DFT results

Sr2CuO2Cl2 (space group I4/mmm), +2% uniaxial strain along [110] / SCAN+rVV10 / average DOS within approximately ±0.2 eV of the Fermi level 0.125 states/eV per atom
Sc2Zn5Hg (space group Amm2) / DFT-r2SCAN / calculated E_gap 0.00 eV
TiIrGe (space group #187) / DFT-HSE06 / calculated E_gap 0.00 eV [experiment: TiIrGe (Pnma): band gap = 0 eV (a metal, no gap)]
In5GaP6 (space group #156), +2% biaxial strain in the (0001) plane, other dimensions held / HSE06@PBE / calculated E_gap 0.96 eV
CaPb2Hf3O9 (space group #65), at 3 GPa / DFT-r2SCAN / cell volume per atom 13.6 Å3/atom
BaPdAs (space group #187) / LAK / cell volume per atom 27.6 Å3/atom
NbW4CrN6 (space group P-6m2), spins alternating (10-10) planes / DFT-PBEsol / average DOS within approximately ±0.4 eV of the Fermi level 0.426 states/eV per atom / largest single-site spin moment (m_max) 2.460 μB
WInCl6 (space group #216) / DFT-PBEsol / cell volume per atom 27.6 Å3/atom
Pt2Ge3 (space group #194) / DFT-r2SCAN / cell volume per atom 17.8 Å3/atom
Ag4SeF2 (space group #10) / DFT-HSE06 (remark: doubtful: it includes the strain energy of another functional's geometry) / total energy with respect to the I4/mmm structure 0.80 meV atom⁻¹
Co2Pt2PdMn2Ni (space group C2/m) / PET-OMat-S (machine-learned potential) / lowest ω_opt(Γ) (< 0 if imaginary) 81.25 cm^-1
stibnite Sb2S3 (space group Pnma) / rev-vdW-DF2 / average electron effective mass 0.44 mₑ
Y3In4Al2 (space group #12) / r²SCAN+SOC / E_f -0.55 eV atom⁻¹
NiGaSe2 (space group #38) / DFT-r2SCAN / E_f -0.42 eV atom⁻¹
C16H11BrO (space group #14), at 1 GPa / r²SCAN+D3(BJ) / calculated Eg (direct) 1.969 eV
PbCN2 (space group P63/mmc) / DFT-HSE06 / calculated Eg (direct) 2.997 eV